Calculated properties

* fergusonite LuO₄Ta (space group C2/c), (001) in-plane biaxial strain of +1%: DFT-HSE06 longest distance from O to its first shell of neighbours 1.936 Å, strain normal to the (001) plane -0.823 %
* PtTe2 (space group P-3m1), -1% biaxial strain in the (0001) plane: DFT-HSE06 volume 25.1 Å³/atom; vs experimental value: unstrained PtTe2 (P-3m1): volume = 24.43 Å³/atom (diffraction)
* monoclinic Fe₅Ir (space group C2/m): PET-OMat-S (machine-learned potential) energy of formation 0.04 eV/atom
* triclinic CF₅NS₂ (space group P1̄): HSE06+D3 longest distance from F to its first shell of neighbours 1.585 Å
* tetragonal CoFe₃MnNi (space group P4mm), (001) in-plane biaxial strain of +0.8%: PET-OMat-S (machine-learned potential) energy relative to the unstrained cell 0.491 meV/atom, mean in-plane stress, positive in tension 0.866 GPa
* rhombohedral S₃Se₃Sn₂Zr (space group R3): HSE06+D3(BJ) (remark: doubtful: it includes the strain energy of another functional's geometry) energy of formation -0.83 eV/atom
* Cs2Sn2STe2 (space group C2/m): DFT-PBEsol energy of formation -0.66 eV/atom
* trigonal N₂TiW (space group P3m1), ε_[11̄00] = +0.8%, uniaxial: MACE-MPA-0 (machine-learned potential) (remark: doubtful: it relaxed to a cell whose proportions differ from the given one's by over 8%) volume 11.7 Å³/atom